rhombohedral BaCu4P2 [R-3m] by HSE06 -> density of states within about 0.2 eV of the Fermi level 0.141 states/eV per atom
Ca2Fe2Ge2N [C2/m], (010) surface, 7.9 Å film by PBEsol -> work function 3.9 eV
HfZrMoN3 [P-6m2], neutral Mo vacancy, 48-atom cell, from the pure elements by vdW-DF-cx (remark: doubtful: it includes the strain energy of another functional's geometry) -> formation energy 0.8 eV
rhombohedral Hf3Zr2Nb2N7 [R3m] by SevenNet-l3i5 (machine-learned potential) -> shear modulus (Hill average) 109.8 GPa, Young's modulus (Hill average) 289.9 GPa, elastic constant C11 431.0 GPa, elastic constant C12 200.2 GPa, elastic constant C13 209.2 GPa, elastic constant C33 339.6 GPa
monoclinic CsRbHOCl [Cm], neutral Cl-site vacancy, cell size N_atoms = 30 by PBEsol -> net spin moment of the cell 0.992 μB, largest spin moment on one atom 0.013 μB
tetragonal HfRuPdGa [I-4m2], Ti substitutional on Hf, 1 in every 8 substituted by r2SCAN -> density of states within about 0.4 eV of the Fermi level 0.300 states/eV per atom
hexagonal HfZrCGe [P-6m2], neutral Zr-site vacancy, cell size N_atoms = 32 by LDA -> density of states within about 0.4 eV of the Fermi level 0.318 states/eV per atom
CaLa2Te3 [P-3m1], (10-10) surface, 7.8 Å film by HSE06 (remark: doubtful: it includes the strain energy of another functional's geometry) -> surface energy 1.0 J/m2
chalcopyrite CdSnAs2, Pb substitutional on Sn, 1 in every 8 substituted by PBEsol -> substitution energy 0.6 eV
monoclinic Cs2ZrCl4Br2 [C2/m], (110) surface, 12.7 Å slab by TM -> electron affinity 2.7 eV
orthorhombic Sr3CaPd4P4 [Pmm2] by WC (remark: doubtful: it includes the strain energy of another functional's geometry) -> energy of mixing from CaPdP and SrPdP in the Pmc21 structure 7.275 meV/atom
orthorhombic BaMgY2O5 [Immm] by PBEsol -> elastic Debye temperature 517.1 K
MnAs2F12, neutral F-site vacancy (site 2 of 6) in a sheet, cell size N_atoms = 45 by LDA+U (remark: doubtful) -> ionization energy 8.2 eV
scheelite-type CaMoO4 [I41/a], Ga substituting for Ca, 1 in 4 by r2SCAN -> computed widest gap near the Fermi level 2.259 eV, computed gap between filled and empty levels 0.577 eV; vs expt.: undoped CaMoO4 (tetragonal scheelite, I41/a): band gap = 3.79 eV (powder, UV-vis diffuse reflectance)
monoclinic Ag2CdP2S6 [C2/c] by r2SCAN+D3(BJ) -> hole mass (harmonic mean over directions) 1.151 m_e
cubic HfAuIn [F-43m], Ag substitutional on Au, 1 in every 16 substituted by r2SCAN -> substitution energy 1.5 eV
tetragonal Ca2Pd3AuSi4 [P-4m2], In substitutional on Au, 1 in every 4 substituted by r2SCAN -> substitution energy 0.8 eV
Ti5Ru3, thin film exposing the (110) face, thickness ~9 Å, Ni replacing the outermost Ru atoms by HSE06 -> work function 4.0 eV
monoclinic V2CdCl6 [C2/m] by r2SCAN (remark: not the ground state) -> computed band gap 2.0 eV
NbV3N5 [Cm] by AM05 (remark: doubtful: it includes the strain energy of another functional's geometry) -> formation energy -1.3 eV/atom
Nb, thin film exposing the (111) face, with a thickness of about 11 Å by LDA -> work function 4.5 eV
tetragonal Tl5Te2Br [I4/mcm], S substitutional on Br, 1 in every 4 substituted by r2SCAN+rVV10+SOC (remark: doubtful: it includes the strain energy of another functional's geometry) -> substitution energy 1.4 eV
monoclinic NbWS3Te [Pm], neutral W-site vacancy, cell size N_atoms = 36 by rVV10 -> density of states within about 0.4 eV of the Fermi level 0.522 states/eV per atom
hexagonal TaVGe [P-62m] by PBEsol+DMFT -> largest lasting moment of a d shell in the paramagnet 0.639 μB, largest instantaneous moment of a d shell 1.950 μB, mass enhancement of the quasiparticles 1.481